First-principles data

delafossite CuScO$_2$ (#166), +1% biaxial strain in the (11-20) plane / r2SCAN0 / theoretical band gap: 4.59 eV [experiment: unstrained CuScO2 (3-layer polytype, R-3m): optical gap 3.88 eV (powder, UV-vis absorption spectra)]
Al$_3$InSb$_4$ (#156), +3% biaxial strain in the (11-20) plane / MGGAC / theoretical band gap: 1.23 eV